Computed values

crystal; space group; case; method; result; lab value
Mo2Cr3Fe; R-3m; neutral C interstitial, 24-atom cell; hybrid DFT (HSE06); near-Fermi-level density of states (DOS, window half-width ≈ 0.4 eV) 0.693 states/eV per atom; -
tetragonal chromium nitride (CrN); I4/mmm; -; TASK; "near-Fermi-level density of states (DOS, window half-width ≈ 0.4 eV) 0.256 states/eV per atom; highest spin magnetic moment among all atomic sites 2.801 μB"; CrN (phase not stated): ordered moment = 2.4 μB (for Cr, 77 K)
tetragonal strontium palladium copper silicide (Sr2Pd4CuSi3); P-4m2; neutral strontium monovacancy, calculated in a cell of 30 atoms; hybrid DFT (HSE06); near-Fermi-level density of states (DOS, window half-width ≈ 0.4 eV) 0.404 states/eV per atom; -
orthorhombic Y8P4Te3Se; Imm2; -; DFT (r2SCAN); "near-Fermi-level density of states (DOS, window half-width ≈ 0.4 eV) 0.374 states/eV per atom; ΔE_mix vs. P63/mmc Y2PTe and P63/mmc Y2PSe 6.711 meV per atom"; -
Co7ReFe8; Cmmm; middle pair; DFT (PBEsol); "near-Fermi-level density of states (DOS, window half-width ≈ 0.4 eV) 1.074 states/eV per atom; spin polarisation of the electronic states near the Fermi level -44.04 %; net spin magnetic moment per cell 64.97 μB; highest spin magnetic moment among all atomic sites 2.770 μB"; -
orthorhombic Co5PdNi6 intermetallic; Cmmm; neutral cobalt monovacancy (site 2 of 3), calculated in a cell of 36 atoms; r2SCAN+rVV10; "near-Fermi-level density of states (DOS, window half-width ≈ 0.4 eV) 0.877 states/eV per atom; spin polarisation of the electronic states near the Fermi level -69.77 %; net spin magnetic moment per cell 40.91 μB; highest spin magnetic moment among all atomic sites 2.106 μB"; -
rhombohedral lanthanum zirconium selenide (LaZr4Se8); R-3m; hafnium on the zirconium site (site 2 of 2), substitution level 1/16; DFT (r2SCAN); near-Fermi-level density of states (DOS, window half-width ≈ 0.4 eV) 0.387 states/eV per atom; -
tetragonal tantalum silicide (Ta2Si); I4/mcm; tungsten on the silicon site, substitution level 1/8; r2SCAN+SOC; near-Fermi-level density of states (DOS, window half-width ≈ 0.4 eV) 0.605 states/eV per atom; -
TiCuAl4; I4/mmm; Fe substituting for Cu, 1 in 4; DFT (PBEsol); "near-Fermi-level density of states (DOS, window half-width ≈ 0.4 eV) 0.838 states/eV per atom; spin polarisation of the electronic states near the Fermi level -3.80 %; net spin magnetic moment per cell 0.738 μB; highest spin magnetic moment among all atomic sites 0.759 μB"; -
Fe2AlB2; Cmmm; -; DFT (PBEsol); "near-Fermi-level density of states (DOS, window half-width ≈ 0.4 eV) 0.493 states/eV per atom; spin polarisation of the electronic states near the Fermi level -6.06 %; highest spin magnetic moment among all atomic sites 1.202 μB"; ordered moment = 1 μB (orthorhombic AlFe2B2 type, powder, for Fe, magnetometry)
tetragonal lanthanum scandium phosphide (LaScP); I4/mmm; yttrium on the scandium site, substitution level 1/10; DFT (PBEsol); near-Fermi-level density of states (DOS, window half-width ≈ 0.4 eV) 1.205 states/eV per atom; -
rhombohedral yttrium scandium sulfide (Y3Sc5S8); R-3m; indium on the scandium site (site 1 of 3), substitution level 1/10; AM05; near-Fermi-level density of states (DOS, window half-width ≈ 0.4 eV) 0.474 states/eV per atom; -
Mg2Sc6O; Fm-3m; Mn substituting for Mg, 1 in 8; DFT (r2SCAN); "near-Fermi-level density of states (DOS, window half-width ≈ 0.4 eV) 0.943 states/eV per atom; spin polarisation of the electronic states near the Fermi level 0.16 %; net spin magnetic moment per cell 2.908 μB; highest spin magnetic moment among all atomic sites 4.187 μB"; -
rhombohedral Pt3Ag2 intermetallic; R-3m; neutral platinum monovacancy (next to 6 Ag and 6 Pt), calculated in a cell of 35 atoms; DFT (r2SCAN); near-Fermi-level density of states (DOS, window half-width ≈ 0.4 eV) 0.776 states/eV per atom; -
Ba2Ir2BSn2; C2/m; Pb substituting for Sn, 1 in 8; vdW-DF-C09; near-Fermi-level density of states (DOS, window half-width ≈ 0.4 eV) 0.419 states/eV per atom; -
tetragonal Y3TaPt12 intermetallic; P4/mmm; neutral platinum on the yttrium site (site 2 of 2), calculated in a cell of 32 atoms; hybrid DFT (HSE06); near-Fermi-level density of states (DOS, window half-width ≈ 0.4 eV) 0.488 states/eV per atom; -